Computed values

half-Heusler SnPtMg by DFT-r2SCAN -> N(E) within ~0.2 eV of E<sub>F</sub> 0.412 states/eV per atom, average Fermi velocity 10.01 10⁵ m/s, isotropic shear modulus μ (Hill approximation) 35.87 GPa, Young's modulus (Voigt–Reuss–Hill average) 96.35 GPa, second-order elastic constant C<sub>11</sub> 147.7 GPa, second-order elastic constant C<sub>12</sub> 79.66 GPa
cesium lanthanum bismuth sulfide (Cs<sub>2</sub>La<sub>2</sub>Bi<sub>2</sub>S) (space group I4/mmm), lattice parameters set to Cs<sub>2</sub>Lu<sub>2</sub>Bi<sub>2</sub>S values by DFT-PBEsol -> N(E) within ~0.2 eV of E<sub>F</sub> 0.444 states/eV per atom
intermetallic SrEu<sub>4</sub>Mg (space group P4/mmm) by DFT-PBEsol (remark: doubtful: the average over energy may be far from the value at the Fermi level itself, and can even change the other way) -> N(E) within ~0.2 eV of E<sub>F</sub> 1.585 states/eV per atom, near-E<sub>F</sub> spin polarization 52.46 %
intermetallic Y<sub>4</sub>Pt<sub>4</sub>Ga (space group C2/m) by r²SCAN+rVV10 -> N(E) within ~0.2 eV of E<sub>F</sub> 0.573 states/eV per atom
tin germanide (Sn<sub>3</sub>Ge<sub>5</sub>) (space group R3m) by DFT-PBEsol -> N(E) within ~0.2 eV of E<sub>F</sub> 0.125 states/eV per atom
D019 GaFe<sub>3</sub>, ε_[0001] = +1%, uniaxial by DFT-PBEsol -> N(E) within ~0.2 eV of E<sub>F</sub> 0.741 states/eV per atom, near-E<sub>F</sub> spin polarization 2.84 %, maximum local spin moment 2.171 Bohr magnetons, magneto-crystalline anisotropy energy per atom (positive values indicate an easy axis) -0.150 meV atom⁻¹, magnetocrystalline anisotropy energy density (positive for an easy axis) -2.068 MJ/m³, orbital magnetic moment of the most magnetic element 0.052 Bohr magnetons; vs observed: unstrained GaFe3 (Fm-3m): ordered moment = 1.7 μB (for Fe)
CoGe2 (space group C2/m) by DFT-r2SCAN -> N(E) within ~0.2 eV of E<sub>F</sub> 0.462 states/eV per atom
Mn (manganese) (space group P6<sub>3</sub>/mmc) by DFT-r2SCAN -> N(E) within ~0.2 eV of E<sub>F</sub> 1.240 states/eV per atom
ScZnBi (space group I4/mmm) by DFT-r2SCAN -> N(E) within ~0.2 eV of E<sub>F</sub> 0.730 states/eV per atom
iron tin germanide (Fe<sub>6</sub>SnGe) (space group P4/mmm) by LDA (VWN) -> N(E) within ~0.2 eV of E<sub>F</sub> 1.026 states/eV per atom, near-E<sub>F</sub> spin polarization -57.90 %, maximum local spin moment 2.278 Bohr magnetons
B2 CaCd (space group Pm-3m) by rVV10 -> N(E) within ~0.2 eV of E<sub>F</sub> 0.672 states/eV per atom, average Fermi velocity 6.772 10⁵ m/s
intermetallic CdLaAu<sub>2</sub>Zn<sub>2</sub> (space group P-3m1), +2.25% uniaxial deformation along [11-20], cell otherwise fixed by BLYP -> N(E) within ~0.2 eV of E<sub>F</sub> 0.551 states/eV per atom
Ti (space group Fm-3m) by WC -> N(E) within ~0.2 eV of E<sub>F</sub> 1.658 states/eV per atom, average Fermi velocity 3.550 10⁵ m/s
La2CdSi2 (space group C2/m) by DFT-PBEsol -> N(E) within ~0.2 eV of E<sub>F</sub> 0.446 states/eV per atom
V<sub>3</sub>Hf<sub>3</sub>GeSi<sub>2</sub> (space group P-62m) by DFT-r2SCAN -> N(E) within ~0.2 eV of E<sub>F</sub> 0.719 states/eV per atom, near-E<sub>F</sub> spin polarization 11.04 %, isotropic shear modulus μ (Hill approximation) 103.1 GPa, Young's modulus (Voigt–Reuss–Hill average) 250.7 GPa, second-order elastic constant C<sub>11</sub> 273.4 GPa, second-order elastic constant C<sub>12</sub> 67.76 GPa
intermetallic YPd<sub>5</sub>Al<sub>4</sub> (space group P4/mmm), ε_[100] = -1.5%, uniaxial by DFT-r2SCAN -> N(E) within ~0.2 eV of E<sub>F</sub> 0.378 states/eV per atom
intermetallic Mg<sub>3</sub>La<sub>3</sub>Pt<sub>2</sub>Pd (space group P-62m) by SCAN -> N(E) within ~0.2 eV of E<sub>F</sub> 0.733 states/eV per atom
barium zirconium nitride (Ba<sub>2</sub>Zr<sub>2</sub>N<sub>5</sub>) (space group P4/mmm) by r²SCAN+rVV10 -> N(E) within ~0.2 eV of E<sub>F</sub> 0.625 states/eV per atom
rubidium potassium mercury antimonide (RbKHgSb) (space group P-6m2) by DFT-PBEsol -> N(E) within ~0.2 eV of E<sub>F</sub> 0.625 states/eV per atom
Ga6In2N (space group Fm-3m) by DFT-HSE06 (remark: doubtful) -> N(E) within ~0.2 eV of E<sub>F</sub> 0.290 states/eV per atom
silver antimonide (Ag<sub>3</sub>Sb<sub>2</sub>) (space group Ibam) by DFT-HSE06 -> N(E) within ~0.2 eV of E<sub>F</sub> 0.362 states/eV per atom
intermetallic Co<sub>3</sub>CuAl<sub>4</sub> (space group P4/mmm) by DFT-PBEsol -> N(E) within ~0.2 eV of E<sub>F</sub> 0.392 states/eV per atom
IrAg2CuAl4 (space group P3m1), +1.5% biaxial strain in the (0001) plane by vdW-DF -> N(E) within ~0.2 eV of E<sub>F</sub> 0.238 states/eV per atom
PoCl<sub>2</sub> (space group P4/mmm), initial space group P4/mmm by PBEsol+SOC -> N(E) within ~0.2 eV of E<sub>F</sub> 0.285 states/eV per atom, average Fermi velocity 6.588 10⁵ m/s
iron gallium nitride (Fe<sub>6</sub>Ga<sub>2</sub>N) (space group P4/mmm), (001) biaxial strain, ε = +1.6% by DFT-PBEsol -> N(E) within ~0.2 eV of E<sub>F</sub> 0.804 states/eV per atom, near-E<sub>F</sub> spin polarization -38.46 %, maximum local spin moment 2.202 Bohr magnetons, strain energy per atom 3.987 meV atom⁻¹, mean biaxial stress (tension positive) 3.220 GPa
Zr3Co2Cu3 (space group P-62m), -2.25% uniaxial strain along [0001] by LAK -> N(E) within ~0.2 eV of E<sub>F</sub> 0.770 states/eV per atom
strontium magnesium germanide (SrMgGe<sub>4</sub>) (space group P6/mmm) by rSCAN (remark: doubtful) -> N(E) within ~0.2 eV of E<sub>F</sub> 0.347 states/eV per atom
intermetallic Ga<sub>3</sub>Sn<sub>2</sub> (space group R-3m) by DFT-PBEsol -> N(E) within ~0.2 eV of E<sub>F</sub> 0.435 states/eV per atom
Zr<sub>2</sub>Y<sub>2</sub>Se<sub>3</sub>S<sub>3</sub> (space group Pm) by BEEF-vdW (remark: doubtful) -> N(E) within ~0.2 eV of E<sub>F</sub> 0.283 states/eV per atom
TaHfSeTe<sub>3</sub> (space group Pm) by HISS -> N(E) within ~0.2 eV of E<sub>F</sub> 0.344 states/eV per atom
intermetallic Pt<sub>3</sub>Ni<sub>2</sub> (space group P-1), ferromagnetic by DFT-PBEsol -> N(E) within ~0.2 eV of E<sub>F</sub> 1.567 states/eV per atom, near-E<sub>F</sub> spin polarization -44.51 %, maximum local spin moment 0.744 Bohr magnetons
Zr<sub>4</sub>P<sub>3</sub>O (space group Cmmm), shear strain of +3.6% between the [001] and [010] directions by DFT-PBEsol -> N(E) within ~0.2 eV of E<sub>F</sub> 0.514 states/eV per atom, strain energy per atom 3.250 meV atom⁻¹, τ<sub>shear</sub> 1.796 GPa